Calculated properties

compound & symmetry & theory & G-modulus [GPa] & Young's modulus [GPa] & experimental value \\
\hline
MgFe3AlZrO9 & No. 158 & DFT-r2SCAN & 73 & 194 & - \\
Sr4Sb2Te & No. 122 & r2SCAN+rVV10 & 23 & 57 & - \\
Hf3CN & No. 160 & DFT-r2SCAN & 108 & 274 & - \\
Hf4CrGa3N & No. 162 & DFT-r2SCAN & 108 & 259 & - \\
Ti4GaN2 & No. 63 & DFT-r2SCAN & 121 & 300 & - \\
Hf3Mn3C & No. 227 & DFT-r2SCAN & 100 & 235 & - \\
cupric oxide & No. 84 & r2SCAN+U & 45 & 125 & CuO (C2/c): shear modulus 47 GPa (polycrystal, measured elastic data extrapolated to full density), Young's modulus 125 GPa (polycrystal, measured elastic data extrapolated to full density) \\
Mg3In2Te6 & No. 5 & r2SCAN+rVV10 & 14 & 35 & - \\
NiCoSe4 & Pca21 & DFT-r2SCAN & 53 & 131 & - \\
Ni3BeSi4 & R-3m & DFT-r2SCAN & 101 & 255 & - \\
MgZnAlNbO6 & No. 146 & DFT-r2SCAN & 101 & 260 & - \\
Co2Fe6V3O16(PO4) & No. 5 & r2SCAN+U & 44 & 119 & - \\
CaTi2O4 & Cmcm & r2SCAN+U & 98 & 247 & - \\
FeRuGe & No. 62 & DFT-r2SCAN & 59 & 162 & - \\
Au2GeP2 & No. 109 & DFT-r2SCAN & 19 & 53 & - \\
ThMn2GeSi & No. 107 & DFT-r2SCAN & 71 & 173 & - \\